Simulation summary

Crystal	Space group	lab value	Theory	Remark	Result
C10H17AuCuN6O	P-1, no. 2	-	r²SCAN+rVV10	-	calculated direct gap Eg^dir 1.80 eV; calculated electronic band gap Eg with SOC included 1.79 eV
Ca3(BO3)2	R-3c	-	GW (G0W0@r²SCAN)	-	calculated direct gap Eg^dir 7.94 eV; QP weight at the VBM 0.80; Z_CBM 0.86
SrMn2P2O8	P-1, no. 2	-	HSE06	-	calculated direct gap Eg^dir 5.03 eV
PtNa2H6	Fm-3m, no. 225	-	HSE06	-	calculated direct gap Eg^dir 5.45 eV; calculated electronic band gap Eg with SOC included 4.46 eV; calculated SOC-corrected minimum direct gap 5.28 eV
t-Se	-	smallest direct gap = 1.95 eV (at an unstated temperature), band gap = 1.8 eV (grey (trigonal))	HSE06	-	calculated direct gap Eg^dir 1.73 eV; calculated electronic band gap Eg with SOC included 1.55 eV
VIrNiS4	Imma, no. 74	-	HSE06	-	calculated direct gap Eg^dir 0.91 eV
Fe2Te4O11	P21/c, no. 14	-	HSE06	-	calculated direct gap Eg^dir 3.40 eV; calculated electronic band gap Eg with SOC included 3.38 eV
Nd2OSeF2	P63/m	-	HSE06	4f levels left out	calculated direct gap Eg^dir 3.67 eV
AlTl2RbF6	R-3m, no. 166	-	HSE06	-	calculated direct gap Eg^dir 5.80 eV; calculated electronic band gap Eg with SOC included 5.60 eV; calculated SOC-corrected minimum direct gap 5.60 eV
Mo2KSbO8	P-1, no. 2	-	HSE06	-	calculated direct gap Eg^dir 3.46 eV; calculated electronic band gap Eg with SOC included 3.40 eV; calculated SOC-corrected minimum direct gap 3.45 eV
TiCoBa2O6	C2/m, no. 12	-	HSE06	-	calculated direct gap Eg^dir 2.05 eV
Sb2TeI	R-3m, no. 166	-	HSE06	-	calculated direct gap Eg^dir 0.50 eV; calculated electronic band gap Eg with SOC included 0.17 eV; calculated SOC-corrected minimum direct gap 0.17 eV
PdCo2KBr8	P-1, no. 2	-	HSE06	-	calculated direct gap Eg^dir 1.17 eV
RaGeTeO6	P-6c2, no. 188	-	HSE06	-	calculated direct gap Eg^dir 5.03 eV; calculated electronic band gap Eg with SOC included 4.61 eV; calculated SOC-corrected minimum direct gap 4.96 eV
TlSmS2	R-3m	-	GW (G0W0@r²SCAN)	4f levels left out	calculated direct gap Eg^dir 3.60 eV; QP weight at the VBM 0.77; Z_CBM 0.80; calculated electronic band gap Eg with SOC included 2.74 eV; calculated SOC-corrected minimum direct gap 3.58 eV
Sr8Sb5I	I-4, no. 82	-	HSE06	-	calculated direct gap Eg^dir 1.81 eV; calculated electronic band gap Eg with SOC included 1.62 eV; calculated SOC-corrected minimum direct gap 1.62 eV
BaGeV2O8	C2/m, no. 12	-	HSE06	-	calculated direct gap Eg^dir 5.00 eV; calculated electronic band gap Eg with SOC included 4.67 eV
HgMg2Rb3Cl9	P-3m1, no. 164	-	HSE06	-	calculated direct gap Eg^dir 3.57 eV; calculated electronic band gap Eg with SOC included 3.48 eV; calculated SOC-corrected minimum direct gap 3.53 eV
C16H18O8Zn	C2, no. 5	-	HSE06	-	calculated direct gap Eg^dir 4.95 eV; calculated electronic band gap Eg with SOC included 4.87 eV
C17H16HgO2S2	P21, no. 4	-	HSE06	-	calculated direct gap Eg^dir 2.97 eV; calculated electronic band gap Eg with SOC included 2.94 eV; calculated SOC-corrected minimum direct gap 2.96 eV
PuBa3Tl2O9	P-3m1, no. 164	-	HSE06	-	calculated direct gap Eg^dir 1.83 eV
InSbF4	P21/c	-	HSE06	-	calculated direct gap Eg^dir 3.90 eV; calculated electronic band gap Eg with SOC included 3.80 eV; calculated SOC-corrected minimum direct gap 3.88 eV
MnNa2GeO4	Pc, no. 7	-	HSE06	-	calculated direct gap Eg^dir 3.37 eV
CaAl2Si2-type BaMg2As2	P-3m1	-	HSE06	-	calculated direct gap Eg^dir 2.21 eV; calculated electronic band gap Eg with SOC included 1.58 eV